First-principles data

Formula  Space group  Case  lab value  Functional  Remark  Result
BaSrScTaO6  F-43m  -  -  PBEsol  -  conduction-band effective mass 0.54 m_e
NaAgO  F-43m  (110) surface, 4.0 Å film  -  HSEsol  -  calculated Eg 2.01 eV
A15 triniobium germanide  Pm-3n, No. 223  point defect W_Nb, substitution level 1/24  -  r2SCAN  -  unit cell dimension a 5.137 Å; average distance from the dopant site to its 14 nearest neighbors 2.961 Å; volumetric strain based on volume per atom -0.558 %
TiOBr  Pmmn  sheet, 1 layer  -  PBE+D3(BJ)  -  enthalpy of formation -2.21 eV per atom
rutile-type silicon dioxide  -  (110) surface plane, d_slab = 11.8 Å  bulk SiO2 (P42/mnm): optical gap = 8.75 eV (single crystal, 290 K, optical absorption threshold)  HSE06@PBE  -  calculated Eg (direct) 5.944 eV
copper(II) oxide  P4_2/mmc, No. 131  (101) surface plane, d_slab = 10.1 Å  CuO (tenorite, C2/c): work function = 5.3 eV  PBE  -  WF 5.60 eV
Pd2Au3  C2/m, No. 12  -  -  PBEsol  doubtful  mean density of states in a window of roughly ±0.2 eV centred on EF 0.419 states/eV per atom
Cs2CdCl2F2  I4/mmm, No. 139  -  -  PBE  -  conduction-band effective mass 0.53 m_e
2H-AuAlO2  P63/mmc  -  -  MACE-MPA-0 (machine-learned potential)  -  enthalpy of formation -2.00 eV per atom
CdZn4Te5  I-4m2  (100) surface, 8.9 Å film  -  PET-OMAD-S (machine-learned potential)  -  E_surf 0.29 J/m^2
PdPtSn8  C222, No. 21  (100) surface plane, d_slab = 12.9 Å  -  PBEsol  -  calculated Eg 0.00 eV
Sc3In  -  (111) film, about 8 Å thick  -  LDA  -  mean density of states in a window of roughly ±0.2 eV centred on EF 1.677 states/eV per atom